Computed values

DFT (r2SCAN) predicts that GeSe₂ (germanium(IV) selenide) (Pa3̄) (remark: doubtful: it includes the strain energy of another functional's geometry) has a ΔE (vs. Fdd2 phase) of 265.2 meV/atom.

DFT-PBEsol gives HfGePbO₆ (P2) a cell volume per atom of 21.9 Å3/atom.

DFT-PBE gives Au₂PbGeSe₄ (I4̄) (remark: doubtful: the gap is so narrow that the bands may be inverted) an electron band mass of 0.27 mₑ.

DFT-PBEsol gives LaNi₂Si₃ (P6/mmm) a mass per unit volume of 6.376 g/cm³, a nearest-neighbor distance averaged over all atoms of 2.518 Å, a lattice constant a of 5.184 Å, a c of 3.812 Å and an average distance from the La site to its 18 nearest neighbors of 3.142 Å.

mBJ predicts that Sn2HfTiO6 (Amm2) (on the lattice of Pb2HfTiO6) has a hole effective mass (harmonic mean over directions) of 0.620 mₑ.

DFT-PBE predicts that PdRuSi₂ (P2₁/m) (-1% biaxial strain in the (001) plane) has a cell volume per atom of 14.1 Å3/atom.

DFT (r2SCAN) predicts that SnGeSiS6 (Cc) (-2% biaxial strain in the (001) plane) has an E_strain of 2.650 meV/atom and a mean biaxial stress (tension positive) of -0.808 GPa.

DFT-PBEsol predicts that Ag3CuNi2Sn2 (Pm) has a shortest Ni nearest-neighbour distance of 2.527 Å and a longest Ni–neighbour distance in the first coordination sphere of 3.049 Å.

DFT-PBE predicts that rock-salt YSb (Fm-3m) has a cell volume per atom of 29.7 Å3/atom. In the lab, it shows a volume of 29.28 Å³/atom (diffraction).

PBE0 gives GeBi₄Te₇ (P3̄m1) (+4.5% shear strain between [1-100] and [0001]) a theoretical smallest direct gap of 1.256 eV. Measurements on unstrained GeBi4Te7 (P-3m1) find a band gap of 0.21 eV (electrical resistivity).

DFT (LDA) gives a sheet of FeBr2 (+1% biaxial strain in its plane) (remark: without LO-TO splitting) a maximum zone-center phonon frequency (no LO-TO splitting) of 244 cm-1.

DFT-PBEsol predicts that BaSrHf2O6 (P4/mmm) (+2% biaxial strain in the (001) plane, other dimensions held) (remark: doubtful) has a hole effective mass (harmonic mean over directions) of 1.285 mₑ.

DFT (LDA) predicts that MoReS₂Se₂ (P6̄m2) (remark: doubtful: it includes the strain energy of another functional's geometry) has a formation enthalpy of -0.60 eV per atom.

hybrid DFT (HSE06) predicts that InGaAlP₃ (P3m1) has a theoretical band gap of 2.04 eV.

MACE-MPA-0 (machine-learned potential) gives Sb₆AlP₄As₃ (R3m) (remark: without LO-TO splitting) a maximum zone-center phonon frequency (no LO-TO splitting) of 400 cm-1.

PET-MAD-S 1.6 (machine-learned potential) gives NaSr2SiI (P4mm) (+6.75% shear strain between [100] and [001]) a lowest zone-centre optic mode frequency (negative when imaginary) of 41.92 cm-1.

DFT-PBEsol gives FeMnPtNi (Pmmm) (+1% biaxial strain in the (001) plane) a magnetic moment per atom of 0.00 μB per atom.

DFT-PBE predicts that NbTaC2 (P4/mmm) has a lattice constant a of 3.170 Å, a c of 4.464 Å, a mass per unit volume of 11.03 g/cm³ and a nearest-neighbor distance averaged over all atoms of 2.232 Å.

GW (G₀W₀@PBE) gives ordered Sn₀.₁₂₅Si₀.₈₇₅ (P4̄3m) a theoretical band gap of 0.63 eV.

DFT-PBE gives YbMg₂Bi₂ (P3̄m1) (-1.2% biaxial strain in the (0001) plane) (remark: without LO-TO splitting) a maximum zone-center phonon frequency (no LO-TO splitting) of 221 cm-1.

DFT-PBE predicts that InGaAs2 (Cm) (+1.6% uniaxial strain along [010]) has a cell volume per atom of 26.8 Å3/atom.

DFT-PBEsol gives Mn₃Fe₃Ga₂ (C2/m) (+2.4% biaxial strain in the (010) plane, other dimensions held) a magnetic moment per atom of 1.32 μB per atom.

SCAN gives ordered CdSe₀.₅Te₀.₅ (R3̄m) a density of electronic states g(E) within roughly 0.2 eV on either side of the Fermi level of 0.273 states/eV per atom and an average Fermi velocity of 4.224 10⁵ m/s.

DFT (r2SCAN) predicts that ordered Si₀.₅Ge₀.₅ (P6₃/mmc) has a longitudinal acoustic velocity (polycrystalline average) of 5.173 km s⁻¹, a speed of sound (shear waves, polycrystal) of 2.663 km s⁻¹ and a Debye temperature ΘD from the average sound velocity of 339.6 K.